According to PBEsol, Hf2Pd intermetallic [No. 139] (ε_biax = +1% in the (001) plane) (remark: without LO-TO splitting) has a top zone-centre optical mode of 173 cm-1.
At the PBEsol level, hexagonal close-packed ruthenium (remark: without LO-TO splitting) shows a top zone-centre optical mode of 267 cm-1.
At the PET-OMAD-S (machine-learned potential) level, CsCl-type cesium bromide [No. 221] (remark: without LO-TO splitting) shows a top zone-centre optical mode of 67 cm-1. In experiments on it, the highest zone-centre phonon is 76.39 cm⁻¹ (measured phonon dispersion).